ordered Cs0.5Rb0.5MgSb (space group P4mm, No. 99)
functional: vdW-DF3-opt1
theoretical min. direct gap: 1.020 eV

IO2F (space group Cc, No. 9)
functional: HSE06+D3(BJ)
remark: doubtful: it relaxed to a cell whose proportions differ from the given one's by over 8%
theoretical min. direct gap: 4.482 eV

InCuHfSe3 (space group Cmcm)
functional: LDA
theoretical min. direct gap: 0.240 eV

Bi2OS2 (space group P4/nmm, No. 129), ε_biax = -3% in the (110) plane
functional: rSCAN
theoretical min. direct gap: 0.901 eV
experimental value: unstrained Bi2OS2 (tetragonal layered, CeOBiS2 type, P4/nmm): band gap 0.99 eV (powder, diffuse reflectance)

In2Al5P3As4 (space group R3m, No. 160), -3% uniaxial strain parallel to [0001]
functional: LDA
theoretical min. direct gap: 1.459 eV

ScGe2TaO8 (space group I-4m2)
functional: DD-r2SCANH+SOC
theoretical min. direct gap: 6.745 eV

AuGaSe2 (space group I-42d)
functional: HSE06
theoretical min. direct gap: 0.228 eV

CsRbAgSb (space group Ama2, No. 40), ε_biax = +1.5% in the (001) plane
functional: HSE06
theoretical min. direct gap: 1.709 eV

CsVS3 (space group C2221)
functional: HSE06
theoretical min. direct gap: 0.331 eV
hole effective mass (harmonic mean over directions): 0.973 m_0

ordered PbSe0.75S0.25 (space group Cm, No. 8), same cell size and shape as Sn4Se3S
functional: HSE06
theoretical min. direct gap: 1.780 eV

wurtzite BP (space group P63mc), +2% uniaxial strain along [11-20]
functional: evGW@r2SCAN
theoretical min. direct gap: 3.620 eV
experimental value: BP (F-43m): smallest direct gap 4.25 eV (film, photo- and electroreflectance)

NaMgBN2 (space group I-4m2, No. 119), -0.75% uniaxial strain parallel to [001]
functional: HSE06
theoretical min. direct gap: 4.084 eV

BaCdOSe (space group P6_3mc, No. 186), ε_biax = +1.5% in the (0001) plane
functional: DD-PBE0
theoretical min. direct gap: 2.849 eV

Cd4SnS5 (space group Imm2, No. 44)
functional: r2SCAN+D3(BJ)
theoretical min. direct gap: 1.634 eV

Sr2IrH5 (space group I4mm, No. 107), +3.6% uniaxial strain parallel to [001]
functional: PBEsol+D3(BJ)
theoretical min. direct gap: 0.725 eV

K2LaTlI6 (space group R3, No. 146), same cell size and shape as K2YTlI6
functional: HSE06
theoretical min. direct gap: 3.977 eV

wurtzite BeO (space group P63mc), -1% uniaxial strain along [1-100]
functional: evGW0@r2SCAN
theoretical min. direct gap: 11.25 eV
experimental value: unstrained BeO (wurtzite, P63mc): band gap 10.6 eV

hexagonal CrSi2, at 15 GPa
functional: LC-ωPBE
theoretical min. direct gap: 6.235 eV
experimental value: CrSi2 (P6222) at ambient pressure: smallest direct gap 0.67 eV (optical absorption)

GeSi3 (space group P-4m2), +1.5% shear strain between [100] and [001]
functional: HSE06
theoretical min. direct gap: 1.193 eV

monoclinic AgCNS, at 16 GPa
functional: HSE06
theoretical min. direct gap: 2.953 eV

Li2MgSnSe4 (space group I-4, No. 82)
functional: DD-RSH-CAM
theoretical min. direct gap: 3.438 eV
experimental value: Li2MgSnSe4 (orthorhombic diamond-like, Pmn21): band gap 2.62 eV (powder, 300 K, UV-vis-NIR diffuse reflectance)

InS (space group Pnnm, No. 58), ε_biax = -0.5% in the (001) plane
functional: B1WC
theoretical min. direct gap: 2.565 eV
experimental value: unstrained InS (orthorhombic, Pnnm): smallest direct gap 2.58 eV (single crystal, 10 K, optical absorption)

SrBi2Ga2O7 (space group R32, No. 155), same cell size and shape as SrBi2Al2O7
functional: DD-r2SCANH
theoretical min. direct gap: 5.676 eV

BaSrCa2P2O (space group I4mm, No. 107), +1% strain along [001], no Poisson relaxation
functional: r2SCAN
theoretical min. direct gap: 1.164 eV